Computed values

orthorhombic TaZrCN (Pmm2, orthorhombic) / r2SCAN / atomic volume: 11.6 Å³ per atom
trigonal VWCN (P3m1, trigonal) / r2SCAN / atomic volume: 9.6 Å³ per atom
rhombohedral CsLi2BiBr6 (R-3, rhombohedral), under biaxial strain of -0.5% in the (10-10) plane / SevenNet-0 (machine-learned potential) / atomic volume: 38.2 Å³ per atom
RbNaMgO2 (C2/c), -1.5% biaxial strain in the (001) plane / r²SCAN+D3(BJ) / atomic volume: 15.2 Å³ per atom
rhombohedral LaBiRuAlO6 (R3, rhombohedral) / r²SCAN+D3(BJ) / atomic volume: 11.6 Å³ per atom
monoclinic Ba2CdCaSe4 (P2/m, monoclinic) / r2SCAN / atomic volume: 30.2 Å³ per atom
trigonal ordered Mg0.5Zn0.5O (P-3m1, trigonal), +0.5% [0001] uniaxial strain / rigid-ion Morse (force field) / atomic volume: 9.3 Å³ per atom
HfFeIrIn (F-43m), +2.4% biaxial strain in the (110) plane / r²SCAN+rVV10 / atomic volume: 16.3 Å³ per atom
cubic TiNi2 (Fd-3m, cubic), -0.8% [001] uniaxial strain / LDA / atomic volume: 11.7 Å³ per atom
Sr2ZnCdO2Te2 (Cm) / r2SCAN / atomic volume: 25.0 Å³ per atom
trigonal TiTa5C6 (P-3m1, trigonal) / PBEsol / atomic volume: 10.8 Å³ per atom
rhombohedral La2Cu (R-3m, rhombohedral) / PBEsol / atomic volume: 27.2 Å³ per atom
orthorhombic Ca3SiO (Imma, orthorhombic), -1.2% [010] uniaxial strain / r2SCAN / atomic volume: 20.6 Å³ per atom; vs measured: unstrained Ca3SiO (Pnma): volume = 20.98 Å³/atom (diffraction)
RhCo2Al4 (R-3m) / optPBE-vdW / atomic volume: 13.7 Å³ per atom
chalcopyrite CuAlTe2, under biaxial strain of -0.8% in the (001) plane / HSE06 / atomic volume: 27.5 Å³ per atom
Hf4GaSnN2 (P-6m2) / PBEsol / atomic volume: 15.7 Å³ per atom
tetragonal Sc2InN3 (I4/mmm, tetragonal) / PBEsol / atomic volume: 11.6 Å³ per atom
rhombohedral NaH3N3C3O3Cl (R3m, rhombohedral), under biaxial strain of -1.5% in the (0001) plane / PBEsol / atomic volume: 13.6 Å³ per atom
orthorhombic Ca2ZnAs2 (Cmc21, orthorhombic) / SevenNet-0 (machine-learned potential) / atomic volume: 24.2 Å³ per atom
rhombohedral La2SeF2Cl2 (R-3m, rhombohedral), +2.4% [1-100] uniaxial strain / r²SCAN+D3(BJ) / atomic volume: 22.7 Å³ per atom
La2Ag3AuSi4 (C222), at 3 GPa / PET-MAD-S 1.6 (machine-learned potential) / atomic volume: 18.9 Å³ per atom
hexagonal Zr2W3N5 (P-6m2, hexagonal) / SCAN / atomic volume: 10.9 Å³ per atom
cubic HfCu3Se4 (P-43m, cubic) / HSEsol / atomic volume: 22.6 Å³ per atom
hexagonal ZnO (P63mc, hexagonal), under biaxial strain of -0.5% in the (11-20) plane / r²SCAN0 / atomic volume: 11.6 Å³ per atom